| formula | symmetry | system | theory | remark | result | observed |
|---|---|---|---|---|---|---|
| Ga$_2$Pd$_7$Sc | I4/mmm | - | PET-OMAD-S (machine-learned potential) | - | lowest optical phonon frequency at Γ (imaginary shown as negative) 72.48 cm-1 | - |
| CdInBr$_3$ | Pnma | Te$_\text{Br}$ (2-fold site), 1/24 substitution | rMS-RPBEl | - | total magnetization of the cell 1 Bohr magnetons; maximum atom-resolved spin moment 0.296 Bohr magnetons | - |
| In$_6$Pt$_4$Ba | I-42m | (1 0 0)-oriented surface, 10.6 Å thick film | r2SCAN+D3(BJ)-ATM | - | vacuum work function 4.21 eV | - |
| fct PtCo | - | - | r2SCAN+rVV10 | - | D(E) averaged from about 0.4 eV below to about 0.4 eV above E$_F$ 0.822 states/eV per atom; spin polarisation in the vicinity of the Fermi level -63.92 %; maximum atom-resolved spin moment 2.159 Bohr magnetons | ordered moment 1.7 μB (for Co, on a powder) |
| Al$_4$Pd$_3$Ir | R3 | Si$_\text{Al}$ (next to 6 Al, 2 Ir and 5 Pd), 1/16 substitution | PET-OMat-S (machine-learned potential) | - | substitutional energy 0.41 eV | - |
| SnInNi$_2$ | Pmm2 | neutral V$_\text{Sn}$ (site 2 of 3), 24 atoms/cell | r2SCAN+SOC | - | D(E) averaged from about 0.4 eV below to about 0.4 eV above E$_F$ 0.516 states/eV per atom | - |
| PdRu$_5$Zr$_6$ | C2/m | Nb$_\text{Zr}$ (14-fold site), 1/12 substitution | r2SCAN | - | D(E) averaged from about 0.4 eV below to about 0.4 eV above E$_F$ 0.546 states/eV per atom | - |
| Ni$_5$Pd | P-62m | (10-10)-oriented surface, 7.5 Å thick film | HSE12s | - | D(E) averaged from about 0.2 eV below to about 0.2 eV above E$_F$ 0.258 states/eV per atom; spin polarisation in the vicinity of the Fermi level 19.76 %; maximum atom-resolved spin moment 1.041 Bohr magnetons | - |
| Hf$_5$C$_4$N | C2/m | (1 0 0)-oriented surface, 18.7 Å thick film | BEEF-vdW | - | calculated energy gap 0.00 eV | - |
| Pt$_2$Pd$_2$CoFe$_5$ | Pmm2 | - | r2SCAN+rVV10 | doubtful: it includes the strain energy of another functional's geometry | enthalpy of formation -0.17 eV atom⁻¹ | - |
| Ca2Pd4SnSi3 | P-4m2 | - | r2SCAN+rVV10 | - | D(E) averaged from about 0.4 eV below to about 0.4 eV above E$_F$ 0.438 states/eV per atom | - |
| SrZn2F6 | C2/m | - | HISS | doubtful | directionally averaged hole effective mass (harmonic mean) 3.817 m0 | - |